Computed values

[LDA] In2SSe (#187), (0001) plane strained biaxially by -1.6%: theoretical minimum vertical band gap = 0.614 eV
[HSE06@PBE] B6NP5 (#157): theoretical minimum vertical band gap = 2.012 eV
[HSE06@PBE] Ba2BiO6Ta (#12): theoretical minimum vertical band gap = 3.729 eV; vs expt.: Ba2BiO6Ta (R-3): band gap = 3.2 eV (film, 40 nm, optical absorption)
[SCAN] Ge2O8SiSn (#3): theoretical minimum vertical band gap = 2.387 eV